Computed values

PdPbF6 (R-3), -2% biaxial strain in the (0001) plane / evGW0@r2SCAN / calculated VBM–CBM gap 4.98 eV
Ga3BAsBi3 (Cm) / PBEsol / calculated VBM–CBM gap 0.00 eV
AgAlCl6Rb2 (Fm-3m, cubic) / PBEsol+D3(BJ) / calculated VBM–CBM gap 2.11 eV
La2O3 (Pnma) / HSE06 / calculated VBM–CBM gap 3.86 eV; vs experiment: La2O3 (P-3m1): band gap 6.0 eV (indirect, approximate)
LiTaRuPb (F-43m) / HSE06 / calculated VBM–CBM gap 1.41 eV
Al3BNP3 (Cm, monoclinic), at 2 GPa / HSE06 / calculated VBM–CBM gap 0.88 eV
Se4TeZn5 (C2/m, monoclinic) / HISS+SOC / calculated VBM–CBM gap 0.00 eV
AgLa2Y (I-4m2, tetragonal), on the lattice of MgLa2Y / mBEEF / calculated VBM–CBM gap 0.00 eV
BaCdHP (P6_3mc, hexagonal) / HSE06 / calculated VBM–CBM gap 1.67 eV
RbHgScF6 (P312) / DD-r2SCANH+SOC / calculated VBM–CBM gap 8.72 eV
AgLiSe (F-43m, cubic) / HSE06 / calculated VBM–CBM gap 1.23 eV
Mg3Pd6Ti2Zr (Immm, orthorhombic) / rev-vdW-DF2 / calculated VBM–CBM gap 0.00 eV
CdS (Cmc21) / HSEsol / calculated VBM–CBM gap 2.10 eV; vs experiment: CdS (wurtzite, P63mc): band gap 2.45 eV (direct)
HfSe (P4/nmm, tetragonal) / BEEF-vdW / calculated VBM–CBM gap 0.00 eV
CrIr3Mn3V (P-6m2, hexagonal), +2% uniaxial strain along [11-20] / HISS / calculated VBM–CBM gap 0.00 eV
Al2As2InSb (Imm2, orthorhombic) / HSE06 / calculated VBM–CBM gap 1.17 eV
AlBP2 (R3m, rhombohedral), +2% uniaxial strain along [0001] / PBEsol / calculated VBM–CBM gap 0.18 eV
MgN4Sc2Si (I-42m, tetragonal), on the lattice of MgGa2SiN4 / HISS / calculated VBM–CBM gap 4.10 eV
B-type O3Y2, +2.25% uniaxial strain along [100] / DD-RSH-CAM / calculated VBM–CBM gap 7.06 eV; vs experiment: unstrained O3Y2 (Ia-3): band gap 5.5 eV
cotunnite-type H2Mg / DD-PBE0 / calculated VBM–CBM gap 2.95 eV
alpha-Al4C4Si, +0.75% uniaxial strain along [11-20] / LC-ωPBE / calculated VBM–CBM gap 6.67 eV; vs experiment: unstrained Al4C4Si (hexagonal wurtzite-type Al4C4Si, P63mc): band gap 2.5 eV (phase modulated spectroscopic ellipsometry)
Mg4STe3 (R3m, rhombohedral) / GW (G0W0@HSE06) / calculated VBM–CBM gap 3.45 eV
AsCa2Rh3 (R-3m, rhombohedral), -1% biaxial strain in the (0001) plane / HSE12s / calculated VBM–CBM gap 0.00 eV
Cd2SiTe4 (I-42m, tetragonal) / HSE06 / calculated VBM–CBM gap 2.24 eV